Calculated properties

Compound	Space group	System	measured	Method	Remark	Result
BaZnSe2	P3m1, #156	external pressure of 1.5 GPa	-	PBE	-	volume 32.9 Å³ per atom
ordered In0.75Al0.25As	R3m, #160	-1.6% (0001) biaxial strain	-	PET-MAD-S 1.6 (machine-learned potential)	-	strain energy 5.280 meV per atom; average of the two in-plane principal stresses (tension taken as positive) -2.032 GPa
PbSrHf2O6	I-42m, #121	-	-	PBE0	-	theoretical band gap 5.34 eV
In3Ga5Te3Se5	P3m1, #156	ε_biax = +3% in the (0001) plane, all other strains zero	-	PET-OMat-S+D3(BJ) (machine-learned potential)	-	strain energy 13.67 meV per atom; average of the two in-plane principal stresses (tension taken as positive) 2.403 GPa
ScTaFe3Pt3	P-4m2, #115	ε_biax = +2% in the (001) plane, all other strains zero	-	PBE	-	avg. NN distance rNN 2.719 Å; minimum first-shell distance around Sc 2.775 Å; maximum distance from Sc to its first-shell neighbors 2.901 Å
BaPbNb2O6	P4mm	+1% biaxial strain in the (001) plane	-	CHGNet 0.3.0 (machine-learned potential)	-	strain energy 1.735 meV per atom; average of the two in-plane principal stresses (tension taken as positive) 2.137 GPa
ordered InSe0.5S0.5	R3m, #160	+2.25% (0001) biaxial strain	-	PBE+D3(BJ)	-	strain energy 6.426 meV per atom; average of the two in-plane principal stresses (tension taken as positive) 1.611 GPa
ScTlS2	P63/mmc	-	-	optB88-vdW	doubtful	electron band mass 1.31 m₀
LuCo6Sn6	P6/mmm, #191	-	-	PBE	-	formation energy per atom -0.14 eV per atom
TaNbO5	P21/m, #11	-1.5% (001) biaxial strain	-	PBEsol	doubtful	directional harmonic mean hole mass ⟨1/mh*⟩⁻¹ 2.065 m₀
Mg5In	P-62m, #189	-	-	r2SCAN	doubtful	average DOS within approximately ±0.2 eV of the Fermi level 0.433 states/eV per atom
SrCoMn3O8	R-3m	-	-	r2SCAN	-	magnetization M 0.92 μB per atom
ordered Zr0.5Ti0.5O2	Cmmm, #65	-	Zr0.5Ti0.5O2 (alloy, Pbcn): band gap = 3.65 eV (diffuse reflectance at room temperature)	PBE	-	theoretical band gap 2.10 eV
Si2CO6	C2, #5	external pressure of 5 GPa	-	PBEsol	-	maximum distance from O to its first-shell neighbors 1.610 Å; (V − V0)/V0 -5.494 %
ScInGaN3	Imm2, #44	+1.2% (001) biaxial strain	-	B3LYP	-	theoretical min. direct gap 2.975 eV
Hf2TiS6	-	sheet, +1% biaxial strain in its plane	-	PBEsol	-	strain energy 1.826 meV per atom; mean in-plane 2D stress (positive = tensile) 0.952 N/m